First-principles data

r2SCAN meta-GGA gives LaCuZnP₂ (P3m1) a formation energy of -0.91 eV per atom.

derived from r2SCAN, and from the RPA on the lowest face (on RPBE's orbitals, with r2SCAN's relaxation) gives Ru₃Si (P4/mmm) a ratio of shear modulus times atomic spacing to surface energy by the RPA of 17.2.

DFT (r2SCAN) gives Mg5VO6 (C2/m) (start: r²SCAN) a band gap of the r2SCAN run from which G0W0 starts of 2.05 eV.

r2SCAN meta-GGA predicts that Li₂LaCu₉ (R3̄m) has a density of 6.93 g/cm³, an energy above competing phases of 19 meV/atom, a cohesive energy of 3.60 eV/atom and a states at Fermi level of 0.40 per eV per atom.

r2SCAN+rVV10 predicts that Sr₂PH (P2₁/c) has a density of 3.51 g/cm³, an energy above competing phases of 7 meV/atom and a cohesive energy of 3.52 eV/atom.

r2SCAN+rVV10 predicts that the LiSi₂N₃ (110) surface (Cmc2₁) has an ionization energy of 5.70 eV.

PBEsol ΔSCF, scaled to measurement predicts that hexagonal Gd2O3 (P-3m1) has an estimated energy of Ce³⁺'s lowest 4f-5d absorption of 3.04 eV.

DFT (PBEsol) gives the (01-15) surface of Sr2Pb(AsO4)2 (R-3m) a surface energy of 0.59 J/m².

NEVPT2 gives wolframite-type MgWO4 (P2/c) an energy of Ni²⁺'s ³T2 band of 0.933 eV, an energy of Ni²⁺'s ³T1(F) band of 1.62 eV and an energy of Ni²⁺'s ³T1(P) band of 3.26 eV.

r2SCAN meta-GGA predicts that Cu32N (Pm-3m) (no spin) has a volume of 11.4 Å³ per atom.

HSE06 hybrid DFT gives Cd₄ZnTe₅ (I4̄) a formation energy of -0.59 eV per atom.

an estimate of Ce³⁺'s light (PBEsol ΔSCF and a learned potential's force constants) gives Gd₂B₄O₉ (P1̄) an estimated Stokes shift of Ce³⁺ of 0.30 eV and an estimated width of each of Ce³⁺'s two emission bands at 300 K of 226 meV.